Simulation summary

Formula; Symmetry; Case; Theory; Remark; Result; experimental value
BaLaAu2Sn2; P-3m1; (11-20) surface, 7.2 Å film; HSE06; doubtful: it includes the strain energy of another functional's geometry; surface energy 0.87 J/m²; -
Zr4C3O; #65; -; LDA; -; density of states within about 0.4 eV of the Fermi level 0.261 states/eV per atom; -
ordered Sn0.375Si0.625; #115; neutral vacant Si site (VSi) (next to 4 Si), 32 atoms per supercell; PBEsol; -; "mean outward shift of the defect site's first shell of neighbours -0.381 Å; largest shift of a host atom 0.442 Å"; -
RuPt7Al8; #221; -; LAK; -; volume 14.4 Å³ per atom; -
Hf3O; #182; -; SG4; -; density of states within about 0.4 eV of the Fermi level 0.561 states/eV per atom; -
SrMgS2O8; #148; neutral vacant O site (VO) (4-fold site), 48-site supercell, all Δμ = 0 relative to the elemental phases; r2SCAN; -; formation energy 3.14 eV; -
Pb2SeTe; I41/amd; (100) surface, 9.4 Å film; HSE06; -; theoretical smallest direct gap 1.044 eV; bulk PbSe0.5Te0.5 (alloy, Fm-3m): band gap 0.3 eV (300 K, optical gap)
Sc3IrO; #63; neutral Ir on the Sc site (IrSc) (15-fold site), 30 atoms per supercell; r2SCAN; -; largest shift of a host atom 0.368 Å; -
HfPo; P63/mmc; (10-10) surface, 12.8 Å film; HSE06; doubtful: it includes the strain energy of another functional's geometry; surface energy 0.03 J/m²; -
Ta3Ge2; #127; -; WC; -; theoretical band gap 0.00 eV; -
Ta4CS5; #12; -; MS1; -; theoretical band gap 0.00 eV; -
ordered Sc0.25In0.25Ga0.5N; #12; -; r2SCAN; -; volume 10.7 Å³ per atom; -
YZnPO; #12; -; r2SCAN; doubtful; mean electron effective mass 0.76 electron masses; -
(110)-oriented HfZrAg surface; #123; d_slab = 9.0 Å; PBEsol; -; surface energy 1.97 J/m²; -
Pd7Cu5; -; (100) film, thickness ≈ 7 Å, indexed as {10-10} in the underlying hexagonal cell, Li substituted for the outermost Cu; PBEsol; -; "mean distance to the nearest neighbour 2.536 Å; height between the outermost atoms 6.364 Å; distance from a replaced site to the nearest atom of the rest of the film 2.592 Å"; -
(11-20)-oriented trigonal Li2ZrF6 surface; -; d_slab = 5.0 Å; r2SCAN; -; ionization potential 9.09 eV; -